We ran HSE06 on Mn2FeZn (space group P4/mmm) (remark: doubtful: it relaxed to a cell whose proportions differ from the given one's by over 8%) and found that its average volume per atom is 14.9 Å³ per atom.
When TiCd (space group No. 187) is calculated with PBEsol, the average volume per atom is 18.5 Å³ per atom. In experiments on TiCd (P4/nmm), the volume is 18.88 Å³/atom (diffraction).
We ran LDA on MoHfP (space group No. 189) and found that its average volume per atom is 15.1 Å³ per atom.
We ran r²SCAN-L on CuNa5O4 (space group No. 12) and found that its average volume per atom is 13.8 Å³ per atom.
When NiCu2 (space group P-3m1) (+0.75% uniaxial strain along [11-20]) is calculated with MEAM (force field), the average volume per atom is 11.5 Å³ per atom.
We ran r2SCAN on CaSrF2 (space group No. 166) and found that its average volume per atom is 23.0 Å³ per atom.
When ZnCd3Se2Te2 (space group No. 160) is calculated with LDA, the average volume per atom is 28.9 Å³ per atom.
When Au4MnHf (space group No. 123) (at 4 GPa) is calculated with HSE06, the average volume per atom is 17.4 Å³ per atom.
When Au4Ca4As3P (space group No. 42) is calculated with HISS, the average volume per atom is 22.4 Å³ per atom.
We ran r²SCAN+SOC on Bi2Pt2Pd (space group No. 166) ((0001) in-plane biaxial strain of +2%) and found that its average volume per atom is 21.7 Å³ per atom.
When InCuTe2 (space group No. 160) is calculated with PET-OMAD-S (machine-learned potential), the average volume per atom is 29.6 Å³ per atom. Experimentally, InCuTe2 (I-42d) has a volume of 29.33 Å³/atom (diffraction).
We ran r2SCAN on Zn2CdMgO4 (space group No. 38) and found that its average volume per atom is 13.4 Å³ per atom.
When SnPd2Cu (space group Fm-3m) is calculated with r2SCAN, the average volume per atom is 15.4 Å³ per atom.
We ran HISS+SOC on PbSnS2 (space group No. 164) and found that its average volume per atom is 25.6 Å³ per atom.
When InCuPd2 (space group No. 123) is calculated with HSE03, the average volume per atom is 15.5 Å³ per atom.
When CaSe2 (space group No. 15) is calculated with AM05, the average volume per atom is 25.3 Å³ per atom.
When Pb5Si3 (space group Amm2) is calculated with HSE06, the average volume per atom is 32.2 Å³ per atom.
When Sn2NiSrGe (space group No. 107) is calculated with MACE-MPA-0 (machine-learned potential), the average volume per atom is 23.4 Å³ per atom.
We ran MACE-MPA-0+D3(BJ) (machine-learned potential) on COS (space group R3m) (at 4.5 GPa) and found that its average volume per atom is 17.8 Å³ per atom.
We ran PBEsol on TlFeS2 (space group C2/m) (remark: not the ground state; doubtful) and found that its average volume per atom is 20.7 Å³ per atom. In experiments on it, the volume is 23.69 Å³/atom (diffraction).
When Hf2GaGe3 (space group R-3m) is calculated with r2SCAN, the average volume per atom is 17.8 Å³ per atom.
We ran PBEsol on GaZnTiMg (space group No. 47) and found that its average volume per atom is 15.7 Å³ per atom.
When Rh3Co3Nb2 (space group No. 69) is calculated with HSE06, the average volume per atom is 13.0 Å³ per atom.
We ran HSE06 on IrAuSe2 (space group No. 166) and found that its average volume per atom is 22.2 Å³ per atom.
We ran N12 on weberite-type TaLa3O7 (space group No. 63) (uniaxially strained by +0.5% along [100]) and found that its average volume per atom is 14.7 Å³ per atom.
When AgTi2ZrN (space group No. 123) (uniaxially strained by +1% along [110]) is calculated with r2SCAN, the average volume per atom is 15.4 Å³ per atom.
When AlMoB4 (space group No. 191) (uniaxially strained by -2.4% along [1-100]) is calculated with r2SCAN, the average volume per atom is 8.5 Å³ per atom.
We ran PET-OMAD-S (machine-learned potential) on CsAuCdSe2 (space group Cmme) (+1.5% biaxial strain in the (001) plane) and found that its average volume per atom is 30.2 Å³ per atom.
We ran r2SCAN on AgCs4I3 (space group No. 65) (at 8 GPa) and found that its average volume per atom is 38.2 Å³ per atom.
We ran PET-OMAD-S (machine-learned potential) on Ta2Nb2CN (space group P3m1) and found that its average volume per atom is 13.5 Å³ per atom.
We ran GFN1-xTB (tight binding) on hexagonal diamond Si and found that its average volume per atom is 22.0 Å³ per atom. Experiment gives Si (Fd-3m) a volume of 20.02 Å³/atom (diffraction).
When HgCdSe2 (space group No. 160) is calculated with HISS, the average volume per atom is 28.6 Å³ per atom.